r2SCAN run on tetragonal YScNi in No. 127 (remark: the magnetic order is undecided) finished: maximum magnetic moment on an individual atom = 0.23 μ_B, net magnetization = 0.15 T, absolute value of the spin polarization at EF = 19 %, energy of the lowest non-ferromagnetic order relative to the ferromagnetic state = 4 meV per magnetic atom
Band-to-band tunnelling model with HSE06 gap and PBE momentum matrix elements run on 4H-Al3GaN4 with a thickness of 20 µm and a doping density of 4 × 10^15 cm^-3 finished: decimal logarithm of the current density due to tunnelling at breakdown = -13.9 A/cm²
PBE plus HSE06's difference at one k-point, with HSE06 band edges run on Te–Al complex in the 4 µm Si layer doped at 6×10¹⁴ cm⁻³ finished: energy of the first level with respect to the valence band maximum (VBM) = 0.984 eV, depth of the last level below the conduction band edge = 0.171 eV
the study of a defect in HSE06 (on r2SCAN's structures) run on monoclinic SrSn3S4 in No. 8, H_i finished: HSE06 donor ionization energy = 0.35 eV, defect acceptor ionization energy EA − EV calculated with HSE06 = 1.25 eV, HSE06 energy separation between the deepest defect level and the nearest band edge = 0.35 eV
r2SCAN+rVV10 run on cubic La7Te8 in No. 225 finished: magnetic moment = 0.00 Bohr magnetons per atom
r2SCAN run on Rh6AgGe3As in P-6m2 finished: magnetic moment = 0.00 Bohr magnetons per atom
PBE run on H2N–Si(NH)–Si–PH2 dimers finished: combined strain and steric hindrance energy = 0.98 eV per dimer, ionization energy = 3.90 eV
G0W0 from r2SCAN run on stibioclaudetite (SbAsO3) in No. 14 finished: calculated G0W0 band gap = 5.12 eV
r2SCAN+rVV10 run on orthorhombic thallium magnesium chloride in No. 62 finished: magnetic moment = 0.00 Bohr magnetons per atom
r2SCAN run on monoclinic AlWO4F in No. 15 finished: ΔEf = -2.82 eV/atom
BEEF-vdW run on trigonal Pt2GaPb2 in No. 164, compare: mixture finished: formation energy calculated with the BEEF-vdW functional = -0.286 eV/atom, Bayesian error estimate for the energy of formation (BEEF-vdW) = 0.066 eV/atom, spread in the energy relative to the mixture of competing phases = 37 meV atom⁻¹, ensemble fraction with E < E(competing-phase mixture) = 8 %
r2SCAN run on orthorhombic Tb2NiIr in No. 26 finished: mean atomic volume = 20.8 A^3/atom
r2SCAN+rVV10 run on trigonal Ba2Be3O5(0001) surface in No. 150 finished: ionisation energy = 3.27 eV
r2SCAN run on orthorhombic CrTh2N3 in No. 71 finished: crystallographic density Dx = 10.55 g cm⁻³, energy above the convex hull of competing phases = -83 meV atom⁻¹, cohesive energy (E_coh) = 6.57 eV/atom, density of states at the Fermi level = 0.12 per eV per atom; vs experimental value: density = 10.623 g/cm³ (U2CrN3 type, X-ray density)
HSE06+D3 run on BaMg(CO3)2 in R-3c finished: magnetic moment = 0.00 Bohr magnetons per atom
VASP (PBEsol with hybrid band edges) run on 10^20.25 cm⁻³ Ga-doped Si after growth at 900 °C in 10^0 bar of hydrogen followed by an anneal at 725 °C finished: log₁₀(p/cm⁻³) = 20.24, acceptor level EA = 0.0431 eV, chemical potential excess over saturation = 0.378 eV
PBE with harmonic transition-state theory and trapping run on H in W with 100 ppm Hf at 285 °C finished: log10 D_eff (D_eff in m²/s) = -8.502, log10 of the permeation coefficient in mol/(m·s·√Pa) = -17.78
r2SCAN run on hexagonal Eu2Ir2Br in No. 187 finished: mean atomic volume = 26.7 A^3/atom
r2SCAN run on tetragonal HfV2(111) surface in No. 141 finished: E_surf = 2.22 J/m^2
Our DFT code (r2SCAN) run on SnS co-doped with 10^18.52 cm⁻³ Na and 10^18.4 cm⁻³ Pb and grown at 300 °C with an anion share of 1 finished: log₁₀(p/cm⁻³) = 19.45, acceptor level EA = 0.00141 eV, decimal logarithm of the solubility in atoms per cubic centimetre = 20.09, chemical potential excess over saturation = -0.291 eV
r2SCAN+rVV10 run on Ti3InN in Pm-3m finished: maximum magnetic moment on an individual atom = 0.37 μ_B, net magnetization = 0.00 T, absolute value of the spin polarization at EF = 0.0 %, energy of the lowest non-ferromagnetic order relative to the ferromagnetic state = -7 meV per magnetic atom
r2SCAN+rVV10 run on cubic Li6Mg6Ge4Se13 in No. 217 finished: mean atomic volume = 24.6 A^3/atom
r2SCAN+rVV10 run on tetragonal LaSbS(112) surface in No. 139 finished: E_surf = 0.73 J/m^2
PBEsol run on Mg2Ni2Al in I4/mmm finished: magnetic moment = 0.00 Bohr magnetons per atom
r2SCAN run on cubic MgAuAs(110) surface in No. 216 finished: electron work function = 4.25 eV
HSE06+D3 run on spinel CdSc2Se4 finished: mean atomic volume = 24.5 A^3/atom
r2SCAN run on orthorhombic Ca2AgSi2(010) surface in No. 63 finished: electron work function = 2.22 eV
HSE06 run on monoclinic hafnium trisulfide in No. 11 finished: calculated minimum direct band gap = 2.02 eV; vs experimental value: HfS3 (monoclinic ZrSe3-type, P21/m): smallest direct gap = 2.3 eV (nanostructure, UV-vis-NIR absorption)
r2SCAN run on ScIrB4 in Immm finished: magnetic moment = 0.00 Bohr magnetons per atom
r2SCAN run on half-Heusler NbIrSn finished: magnetic moment = 0.00 Bohr magnetons per atom
Our DFT code (PBEsol) run on SiC: 4H-SiC with 3 C, 1 P and 1 H added, and 1 Si removed, in charge state +1, structure 65bd09 finished: net change in energy since the start = 0.05 eV
DD-RSH-CAM with spin-orbit coupling run on BaMg2I6 in P-31m finished: calculated Eg^dir − Eg (DD-RSH-CAM) = 0.00 eV